crystal & space group & case & observed & theory & result \\
\hline
GeN$_8$Si$_5$ & I$\bar{4}$ & (100) biaxial strain, ε = +0.75% & - & GGA-PBE & volume 10 Å^3/atom \\
HfZrO4 & P21/m & +2.25% shear strain between [100] and [010] & - & SevenNet-l3i5 (machine-learned potential) & ΔE vs. the undeformed cell 0.892 meV atom⁻¹; stress in shear 1.099 GPa \\
Ge$_2$SSe$_3$ & C2 & +0.8% strain applied along the [001] axis & - & r²SCAN & volume 27 Å^3/atom \\
rock-salt gallium nitride & - & - & GaN (P63mc): Debye temperature = 600 K (298 K) & GGA-PBE & elastic-constant Debye temperature T$_D$ 689.4 K \\
YCl$_3$ (yttrium chloride) & R$\bar{3}$ & at a pressure of 1 GPa & YCl3 (C2/m) at ambient pressure: volume = 31.05 Å³/atom (diffraction) & rev-vdW-DF2 & volume 28 Å^3/atom \\
AsFe$_3$P$_2$Rh$_3$ & Pm & +0.75% strain applied along the [010] axis & - & GGA-PBE & volume 13 Å^3/atom \\
rock-salt yttrium arsenide & Fm$\bar{3}$m & - & - & GGA-PBE & polycrystalline Poisson's ratio ν (Hill average) 0.226; longitudinal wave speed c$_L$ in a polycrystal 5.223 km/s; shear sound speed (polycrystalline) 3.107 km/s; elastic-constant Debye temperature T$_D$ 351.5 K \\
Al$_8$Co$_4$NiPt$_2$Ti & Imm2 & +3% biaxial (001) strain at constant perpendicular cell length & - & GGA-PBE & average DOS within approximately ±0.4 eV of the Fermi level 0.582 states/eV per atom; ΔE vs. the undeformed cell 24.25 meV atom⁻¹; half-trace of the in-plane stress tensor (compression negative) 9.307 GPa \\
GaGeSbTe$_4$ & I$\bar{4}$m2 & - & - & revPBE & average DOS within approximately ±0.2 eV of the Fermi level 0.454 states/eV per atom \\
Se$_3$TaTeW & P3m1 & - & - & r²SCAN+rVV10 & volume 23 Å^3/atom \\
Co$_2$Ni$_5$ & Immm & +2% [100] uniaxial strain, lateral dimensions fixed & - & GGA-PBEsol & average DOS within approximately ±0.2 eV of the Fermi level 1.319 states/eV per atom; spin polarization P close to the Fermi level -75.18 %; largest atomic spin magnetic moment 1.661 μB; ΔE vs. the undeformed cell 5.022 meV atom⁻¹; uniaxial stress (tension positive) 7.662 GPa \\
defect chalcopyrite Al$_2$CdTe$_4$ & I$\bar{4}$ & +2% strain applied along the [100] axis & - & GGA-PBE & calculated band gap 1.5 eV \\